* GeSiO4 [Cmmm], +4.5% shear strain between [001] and [100]: PET-OMat-S+D3(BJ) (machine-learned potential) mean lattice thermal conductivity at 300 K 46.11 W/(m K), mean lattice thermal conductivity at 300 K with a single isotope of each element 48.20 W/(m K)
* Rb2MoCl4Br2 [I4/mmm], on the lattice of Cs2MoCl4Br2: PET-OMat-S (machine-learned potential) lowest optical phonon at the zone centre (negative if imaginary) -25.40 cm⁻¹
* Ga1 Pd1 Ru1 Zn1 [Pmmm]: r2SCAN density of states within about 0.2 eV of the Fermi level 0.352 states/eV per atom, mean Fermi velocity 5.494 10⁵ m/s, Drude plasma energy (mean over directions) 5.147 eV, resistivity times mean free path, ρλ (mean over directions) 12.83 10⁻¹⁶ Ω m²
* Br2 Hg1 I2 Li2 [P1]: HSE03+SOC volume 34.1 Å³/atom
* MnAl2Te4 [I-42m], +1.12% shear strain between [001] and [110]: HSE06 highest zone-centre vibration of the computed cell 372.4 cm⁻¹, largest spin moment on one atom 4.611 μB, energy relative to the unstrained cell 0.219 meV/atom, shear stress 0.196 GPa
* Cu1 Ge1 Y1 [P63mc]: r2SCAN (remark: doubtful) volume 19.1 Å³/atom
* rubidium iodate [Pmn21]: PET-OMat-S (machine-learned potential) (remark: without LO-TO splitting) highest zone-center phonon frequency 760 cm-1
* C1 Cu1 N1 Se1 [R3m]: LDA calculated band gap 1.75 eV
* GeSi7 [Pmm2]: r2SCAN calculated smallest direct gap 0.877 eV
* Ag1 Ga4 In1 Se4 Te4 [P-42m]: evGW0@r2SCAN calculated band gap 1.43 eV
* Ba1 Cd2 Pb3 S6 [C2/m]: RS-DDH calculated smallest direct gap 1.712 eV
* Cu1 N1 Nb3 [Pm-3m]: r2SCAN volume 14.8 Å³/atom
* Au1 Ba1 Sn1 [P63/mmc], (11-20) biaxial strain, ε = +1.5%: TASK density of states within about 0.2 eV of the Fermi level 0.846 states/eV per atom
* N1 O1 P1 [Cc], (001) biaxial strain, ε = +1.5%: HSE06+BSE binding energy of the lowest direct exciton 1.507 eV, energy of the lowest bright exciton 5.946 eV, refractive index at 589 nm with excitons 1.848
* C1 Cu3 [P6322]: LDA (VWN) density of states within about 0.2 eV of the Fermi level 0.669 states/eV per atom
* SrCaZnAs2 [Cmc21], +1.6% biaxial strain in the (100) plane, other dimensions held: r2SCAN calculated smallest direct gap 1.054 eV
* Se4 Te4 Ti1 W3 [Pmm2]: rVV10 formation energy -0.32 eV/atom
* MgCd2Zn3O6 [P3m1]: mBJ mean electron effective mass 0.42 m_e
* Al2 Ru1 Ti3 [P4/mmm]: r2SCAN+D3(BJ)-ATM density of states within about 0.4 eV of the Fermi level 0.800 states/eV per atom
* C8 La1 Y3 [Immm]: TPSS density of states within about 0.4 eV of the Fermi level 0.289 states/eV per atom
* Hf1 N2 Ti1 [R-3m]: LDA calculated band gap 0.00 eV
* Cu1 Ir1 Mg4 [I422], under an applied pressure of 5 GPa: r2SCAN change in volume -5.827 %
* scheelite-type calcium molybdate [I41/a]: GW (G₀W₀@HSE06) calculated band gap 5.87 eV; vs measured: band gap = 3.87 eV (powder, optical band gap)
* Au1 O2 Sc1 [P63/mmc], (0001) in-plane biaxial strain of +1%, no out-of-plane cell relaxation: AM05 calculated smallest direct gap 2.114 eV
* Au1 In4 Pd1 [P4/mmm]: LDA density of states within about 0.2 eV of the Fermi level 0.345 states/eV per atom
* CaNi2AgZn2 [P-3m1]: SevenNet-l3i5 (machine-learned potential) elastic constant C44 27.40 GPa, Poisson's ratio (Hill average) 0.303, longitudinal speed of sound in a polycrystal 4.194 km/s, transverse speed of sound in a polycrystal 2.229 km/s, elastic Debye temperature 287.8 K
* SnGe3O4 [P1]: r2SCAN+rVV10 (remark: without LO-TO splitting) highest zone-center phonon frequency 596 cm-1
* fluorite-type PtAl2 [Fm-3m]: SevenNet-l3i5 (machine-learned potential) volume 17.5 Å³/atom; vs measured: volume = 17.20 Å³/atom (diffraction)
* Al1 Au1 Cu1 Ga1 [Cmme]: PBEsol formation energy -0.16 eV/atom
* zinc oxide [P3m1]: Tersoff (force field) (remark: without LO-TO splitting) highest zone-center phonon frequency 662 cm-1; vs measured: ZnO (P63mc): highest zone-centre phonon = 552 cm⁻¹ (the silent B1 mode, at 10 K, by inelastic neutron scattering, on a single crystal)
* Ag2 Br1 F3 Pd1 [Amm2]: PBEsol (remark: doubtful) hole mass (harmonic mean over directions) 1.558 m_e
* Ba2 O4 Pb1 Sr1 [P4/mmm]: r2SCAN density 6.780 g/cm³, mean distance to the nearest neighbour 2.682 Å, lattice constant a 5.378 Å, lattice constant c 5.364 Å, mean distance from Ba to its 6 nearest neighbours 2.687 Å, mean distance from Pb to its 6 nearest neighbours 2.687 Å